Calculated properties

Task: estimate the Boltzmann equation in r2SCAN result for B3 BeTe.
Answer: off-diagonal fraction κ<sub>OD</sub>/κ<sub>L</sub> at room temperature (BTE, r2SCAN) 0.22 %, κ<sub>ph</sub> anisotropy ratio (max/min, 300 K, r2SCAN-BTE) 1.00, r2SCAN BTE phonon thermal conductivity κ<sub>ph</sub> in the direction of poorest heat conduction at room temperature 77.26 W/(m K), average phonon linewidth-to-frequency ratio at room temperature from the Boltzmann transport equation with r2SCAN 0.23 %, orientation-averaged phonon thermal conductivity at room temperature from r²SCAN Boltzmann transport calculations 77.26 W/(m K) and direction-averaged κ<sub>L</sub> (r2SCAN, 300 K, 20 nm grains) 8.66 W/(m K)

Task: estimate the HSE06+D3 result for Ga<sub>2</sub>PbTe (I-42d).
Answer: calculated band gap 0.00 eV

Q: What does r2SCAN, from the optical spectrum give for MgHfPd (P4/nmm)?
A: The intraband plasma frequency is 5.15 eV.

Q: What does DFT-r2SCAN give for Cd<sub>3</sub>BeS<sub>4</sub> (Pmn2<sub>1</sub>) (temperature: 300)?
A: The maximum directional lattice thermal conductivity at room temperature from the Boltzmann transport equation with r2SCAN is 6.00 W/(m K), the isotopically pure average lattice thermal conductivity at room temperature (r2SCAN, BTE) is 5.71 W/(m K), the Γ<sub>4ph</sub>/Γ<sub>total</sub> of heat-carrying phonons at room temperature (r2SCAN, BTE) is 12.7 %, the mean free path above which phonons carry half of the heat at room temperature (Boltzmann transport, r²SCAN) is 157.1 nm, the lattice thermal conductivity along the a axis at room temperature from the Boltzmann transport equation with r2SCAN is 5.75 W/(m K) and the κ<sub>L</sub> along b at room temperature (r2SCAN, phonon BTE) is 4.92 W/(m K).

Task: estimate the DFT-r2SCAN result for the (100) face of CsGaS<sub>3</sub> (P2<sub>1</sub>/c).
Answer: surface energy γ 0.14 J m⁻²

Q: What does DFT-r2SCAN give for Ta<sub>3</sub>C<sub>2</sub> (R-3m)?
A: The V/N is 12.7 A^3/atom.

Task: estimate the DFT-r2SCAN result for TiGeSb (P4/nmm).
Answer: V/N 18.8 A^3/atom
When TiGeSb (P4/nmm) is measured, the volume is 18.76 Å³/atom (295 K, diffraction).

Task: estimate the DFT-r2SCAN result for Sr<sub>2</sub>Pd<sub>2</sub>Ge (Fdd2).
Answer: formation energy from the elements -0.76 eV/atom